- In3GaAlSb5 [Cm]: hybrid DFT (HSE06) volume 33 Å³ per atom
- SrMgAu2Zn2 [P-3m1]: r²SCAN+SOC volume 21 Å³ per atom
- AlGa₂P₃ [I4̄m2], +1.5% biaxial strain in the (001) plane: DFT (PBEsol) volume 21 Å³ per atom
- Si₃GeC₆ [Cm]: MACE-MPA-0 (machine-learned potential) (remark: doubtful: it relaxed to a cell whose proportions differ from the given one's by over 8%) volume 10 Å³ per atom
- 2H-tantalum disulphide, +1.5% uniaxial strain along [11-20]: r²SCAN+D3(BJ) volume 19 Å³ per atom [observed: unstrained TaS2 (P63/mmc): volume 19.18 Å³/atom (diffraction)]
- Ni₂W [Immm]: DFT (PBEsol) volume 12 Å³ per atom
- AgBi₂Sc₃Se₈ [R3m]: DFT (PBEsol) volume 27 Å³ per atom
- BeZn2S3 [Imm2], at 3 GPa: DFT (PBEsol) volume 17 Å³ per atom
- Hf₂TiZrO₈ [C222]: DFT (r2SCAN) volume 13 Å³ per atom
- elemental lithium [Im3̄m], +1.2% uniaxial strain along [001]: DFT (PBEsol) volume 20 Å³ per atom [observed: unstrained Li (Im-3m): volume 21.05 Å³/atom (20 K, diffraction)]
- InNaCs₂I₄ [P2/m]: MACE-MPA-0 (machine-learned potential) volume 49 Å³ per atom
- SnGeSi6 [P3m1]: DFT (r2SCAN) volume 22 Å³ per atom
- IrCdRbBr₄Cl₂ [C2], +1.2% biaxial strain in the (100) plane: DFT (PBEsol) volume 33 Å³ per atom
- barium monosulfide [P6₃/mmc]: DFT (r2SCAN) volume 33 Å³ per atom [observed: BaS (Fm-3m): volume 32.58 Å³/atom (diffraction)]
- Ca₃BaO₄ [P4/mmm]: DFT (r2SCAN) volume 16 Å³ per atom
- CdZn₂MgS₂Se₂ [Pm]: SCAN+rVV10 volume 23 Å³ per atom
- Al₃Nb₅ [Cmmm]: PET-MAD-S 1.6 (machine-learned potential) volume 17 Å³ per atom
- HgNa₂SiS₄ [I4̄2m]: HISS volume 24 Å³ per atom
- MoTiSi₂C₄ [P3m1]: r²SCAN+SOC volume 12 Å³ per atom
- BeCdSSe [Pmn2₁]: DFT (r2SCAN) volume 21 Å³ per atom
- strontium zincate [P3₁21]: DFT (r2SCAN) volume 15 Å³ per atom [observed: SrZnO2 (Pnma): volume 13.90 Å³/atom (diffraction)]
- Ga₄TeSeS₂ [R3m]: rVV10 volume 25 Å³ per atom
- AlRhTiMg [F4̄3m]: PET-OMAD-S+D3(BJ) (machine-learned potential) volume 14 Å³ per atom
- Zn₃Hg₂Pt [P4/mmm]: DFT (LDA) (remark: doubtful: it relaxed to a cell whose proportions differ from the given one's by over 8%) volume 15 Å³ per atom
- eta-Sn₄Au [Ccce], -0.8% uniaxial strain along [100]: PET-OMAD-S (machine-learned potential) volume 25 Å³ per atom [observed: unstrained Sn4Au (Aea2): volume 24.84 Å³/atom (diffraction)]
- HgCuAs [P6₃mc]: PET-MAD-S 1.6 (machine-learned potential) volume 22 Å³ per atom
- TlPbTeCl [R3m]: DFT (r2SCAN) volume 35 Å³ per atom
- WNbSe₂Te₂ [P6̄m2]: optB88-vdW volume 25 Å³ per atom
- Ti₂W₅Ta [I4/mmm]: DFT (PBEsol) volume 16 Å³ per atom
- In2GaAlP3Sb [Cm], +2% biaxial strain in the (001) plane: LC-ωPBE volume 24 Å³ per atom
- GaAl₂Cr₆C₃ [C2/m]: DFT (r2SCAN) (remark: doubtful) volume 11 Å³ per atom
- GaTaZr [P4/nmm]: DFT (r2SCAN) volume 19 Å³ per atom